Simulation summary

crystal & space group & system & observed & theory & remark & result \\
\hline
orthorhombic BaMnF$_{4}$ (barium manganese tetrafluoride) & Cmc2$_{1}$, No. 36 & - & - & r2SCAN+SOC & - & magneto-crystalline anisotropy energy density K$_{MCA}$ 0.0031 MJ/m³; anisotropy energy E$_{ani}$ 0.0019 meV per magnetic atom \\
monoclinic In1 Se1 Te2 & P2$_{1}$/m, No. 11 & - & - & HSE06 & - & computed band-gap energy (incl. SOC) 0.00 eV \\
tetragonal Eu1 Ge2 Zn2 & I4/mmm, No. 139 & - & saturation moment per atom = 1.32 μB (powder, in a saturating field, 2 K, magnetization at 5.5 T) & r²SCAN & - & net magnetization 0.83 T; degree of spin polarisation at the Fermi energy 47 % \\
monoclinic Sc1 Y1 Zn3 & C2/m, No. 12 & - & - & r²SCAN & - & CIE L* 82; a* 0.00; CIELAB b* 5; C* value in CIELAB color space 5 \\
tetragonal Ga2 In1 Sc5 & I4/mcm, No. 140 & - & - & r²SCAN & - & mean Bader basin volume V$_{Bader}$ of Sc 14.3 Å3; mean Bader basin volume V$_{Bader}$ of In 43.1 Å3; mean Bader basin volume V$_{Bader}$ of Ga 30.2 Å3 \\
tetragonal Fe1 Mg1 O8 Se2 & I$\bar{4}$m2, No. 119 & - & - & r2SCAN+U & - & effective mass of conduction electrons within the a–b plane 0.52 mₑ; m$_{e}$*[001] 0.35 mₑ \\
C4H5EuN2O7S & #14 & - & - & r2SCAN+rVV10 & - & mean Bader effective charge Q$_{B}$ of Eu 2.22 e; mean Bader effective charge Q$_{B}$ of C 0.93 e; mean Bader effective charge Q$_{B}$ of O -1.36 e; mean Bader effective charge Q$_{B}$ of N -1.33 e; mean Bader effective charge Q$_{B}$ of H 0.42 e; mean Bader effective charge Q$_{B}$ of S 4.09 e \\
tetragonal Au3 Ba2 Sb4 Zn1 & P$\bar{4}$m2, No. 115 & - & - & r2SCAN+rVV10 & - & volume 26.3 A^3/atom \\
orthorhombic B2 Co3 V2 & Cmmm, No. 65 & - & - & r²SCAN & - & unscreened Drude plasma frequency ħω_p 3.51 eV; smallest eigenvalue of the unscreened plasma frequency tensor 2.91 eV; lowest plasmon energy 21.93 eV; solar-weighted absorptance of an optically thick sample 39 %; T$_{lum}$ (film thickness 10 nm) 15 %; width of the photon-energy range with hyperbolic dispersion 0.00 eV \\
hexagonal Bi3 Ca2 La3 & P6$_{3}$/mcm, No. 193 & - & - & r2SCAN+rVV10 & - & minimum La–Bi interatomic distance 3.26 Å; minimum Ca–Bi interatomic distance 3.38 Å \\
monoclinic Ag2 In2 S6 Sn1 & C2/m, No. 12 & - & - & r²SCAN & - & electron DOS effective mass 2.0 mₑ; conduction-band effective DOS at 300 K 7.3e+19 per cm³; CB1–CB2 separation 0.91 eV; effective hole mass 0.67 mₑ; hole DOS effective mass 2.0 mₑ; N$_{v}$ at 300 K 7e+19 per cm³ \\
orthorhombic Al2 B2 Fe3 & Cmmm, No. 65 & - & - & r²SCAN & metallic, and in good metals electrons carry most of the heat & K/G 1.41; longitudinal wave speed c$_{L}$ 7.65 km s⁻¹; shear sound velocity 4.62 km s⁻¹; Debye-averaged speed of sound 5.11 km s⁻¹; Debye temperature θ$_{D}$ 706 K; lower limit of lattice thermal conductivity 2.0 W/mK \\
triclinic C$_{9}$H$_{17}$B$_{10}$NO & P$\bar{1}$, No. 2 & - & - & r2SCAN+rVV10 & - & mean Bader effective charge Q$_{B}$ of C -0.10 e; mean Bader effective charge Q$_{B}$ of H -0.29 e; mean Bader effective charge Q$_{B}$ of B 0.84 e; mean Bader effective charge Q$_{B}$ of O -1.21 e; mean Bader effective charge Q$_{B}$ of N -1.32 e \\
tetragonal Au1 Nb1 Zr1 & P4/nmm, No. 129 & - & - & r²SCAN & - & CIE L* 77; a* 0.00; CIELAB b* -2; C* value in CIELAB color space 2 \\
monoclinic Ni2 Rh2 W1 & C2/m, No. 12 & - & - & r²SCAN & - & net magnetic moment μ 0.23 μB per atom \\
monoclinic Li3 Mn1 Pu2 S6 & C2/m, No. 12 & - & - & r²SCAN & - & net magnetization 0.20 T; degree of spin polarisation at the Fermi energy 100 % \\
CsMgPO4·6H2O & F-43m & - & - & r²SCAN & - & C11 53.9 GPa; C12 47.6 GPa; C44 0.9 GPa \\
monoclinic Al3 Au1 La3 & C2/m, No. 12 & - & - & r²SCAN & - & ε$_{1}$ at 633 nm -0.89; imaginary part of the relative permittivity at 633 nm 21 \\
orthorhombic Ce2 Se6 Tl1 & Immm, No. 71 & - & - & r2SCAN+rVV10 & - & magnitude of m$_{s}$(Ce) with SOC 0.56 Bohr magnetons; total spin magnetization with SOC 0.97 μB per formula unit \\
orthorhombic Ba1 In1 Pt1 Sn2 & Imm2, No. 44 & 119Sn Mössbauer resonance & - & r²SCAN & - & mean isomer shift δ with respect to CaSnO$_{3}$ or SnO$_{2}$ 2.13 mm/s \\
rhombohedral C3 Nb4 & R3m, No. 160 & - & - & r²SCAN & - & Drude plasma frequency 2.54 eV; Fermi-surface rms average of v$_{F}$ 2.88 ×10⁵ m/s; electrical resistivity times electron MFP 23.6 ×10⁻¹⁶ Ω m²; minimum plasma energy ħω_p 2.24 eV; ω$_{p}$,max 2.67 eV; resistivity–mean free path product along the best axis 20.7 ×10⁻¹⁶ Ω m² \\
tetragonal CoF$_{3}$ (cobaltic fluoride) & I4/mcm, No. 140 & - & - & HSE06 & - & computed E$_{g}$ (direct) 4.16 eV \\
monoclinic Ag2 Hg2 I3 & C2/m, No. 12 & - & - & r2SCAN+rVV10 & - & silver 4d density of states at the Fermi energy per eV per silver atom 0.008; mercury 5d density of states at the Fermi energy per eV per mercury atom 0.007; iodine 5p density of states at the Fermi energy per eV per iodine atom 0.064 \\
triclinic Br8 Cs1 Fe2 Sn1 & P1, No. 1 & - & - & r2SCAN+U+rVV10 & - & effective electron mass in the b direction 6.9 mₑ \\